Q: What does PBEsol give for Ba2InNbO6 (P4/mmm)?
A: The V/N is 14.2 A^3/atom.

Task: estimate the r²SCAN result for Pb2ZrTiO6 (P4/mmm) (at 12 GPa).
Answer: V/N 12.6 A^3/atom

Q: What does MACE-MPA-0 (machine-learned potential) give for tetragonal PrSbTe (No. 129)?
A: The V/N is 30.7 A^3/atom.

Q: What does PET-OMat-S (machine-learned potential) give for rhombohedral CoF3 (No. 167)?
A: The V/N is 12.5 A^3/atom.
In experiments on it, the volume is 12.09 Å³/atom (diffraction).

Q: What does PBE give for orthorhombic PdIr3GeSi (No. 51) (at 12 GPa)?
A: The V/N is 13.9 A^3/atom.

Q: What does PBEsol give for ZrTi6N7 (C2/m) (-1.5% biaxial strain in the (001) plane)?
A: The V/N is 9.5 A^3/atom.

Task: estimate the PET-OMat-S+D3(BJ) (machine-learned potential) result for rhombohedral CdHgAsBr (No. 160) (-2.4% [0001] uniaxial strain).
Answer: V/N 31.0 A^3/atom

Task: estimate the r²SCAN result for tetragonal BaSrZr2O6 (No. 123) (at 1.5 GPa).
Answer: V/N 14.5 A^3/atom

Q: What does PBE give for tetragonal LuCu4Al8 (No. 139) (+1% isotropic strain within the (001) plane)?
A: The V/N is 15.5 A^3/atom.

Task: estimate the PET-OMat-S (machine-learned potential) result for monoclinic Ge5C7 (No. 8).
Answer: V/N 12.8 A^3/atom

Q: What does r²SCAN give for Pb2SSe (R-3m)?
A: The V/N is 27.8 A^3/atom.

Q: What does PBEsol give for tetragonal La2BiAlO6 (No. 123)?
A: The V/N is 13.9 A^3/atom.